Calculated properties

[PBEsol+D3(BJ)] ZnSnO2 (No. 99) (remark: doubtful: it includes the strain energy of another functional's geometry): ΔHf = -1.15 eV per atom
[DFT (PBEsol)] Pd2Pb (No. 194) (remark: doubtful: it includes the strain energy of another functional's geometry): ΔHf = -0.09 eV per atom
[rVV10] ordered Sn0.5Ge0.5Se2 (No. 164): ΔHf = -0.17 eV per atom
[DFT (LDA)] Pt2Zn3 (No. 194) (remark: doubtful: it includes the strain energy of another functional's geometry): ΔHf = -0.13 eV per atom
[DFT (PBE)] VSnSb (Fddd): ΔHf = -0.10 eV per atom
[DFT (r2SCAN)] RbNaBeF4 (No. 173): ΔHf = -3.26 eV per atom
[DFT (PBE)] NiZrP2 (P4/nmm): ΔHf = -0.98 eV per atom
[WC] M-YTaO4 (remark: doubtful: it includes the strain energy of another functional's geometry): ΔHf = -3.34 eV per atom; vs experiment: formation enthalpy = -2067 kJ/mol (powder, 298 K, oxide melt solution calorimetry)
[rVV10] 2H-WTe2 (P63/mmc): ΔHf = 0.03 eV per atom; vs experiment: WTe2 (Pmn21): formation enthalpy = -38 kJ/mol (single crystal, 298.15 K, fluorine combustion calorimetry)
[DFT (LDA)] Sr2HfTiO6 (P4/mmm) (remark: doubtful: it includes the strain energy of another functional's geometry): ΔHf = -3.58 eV per atom
[DFT (r2SCAN)] TaW3 (No. 40): ΔHf = 0.05 eV per atom
[MACE-MPA-0 (machine-learned potential)] RbS4I (No. 216): ΔHf = 0.29 eV per atom
[rev-vdW-DF2] TaMoSe4 (No. 187): ΔHf = -0.73 eV per atom
[DFT (r2SCAN)] Ga2AlP2Sb (No. 156): ΔHf = -0.40 eV per atom
[LAK] Pt4S3Se4Te (No. 8) (remark: doubtful: it includes the strain energy of another functional's geometry): ΔHf = -0.28 eV per atom
[DFT (PBE)] CsTiTeSe (No. 25) (remark: doubtful: it includes the strain energy of another functional's geometry): ΔHf = -0.76 eV per atom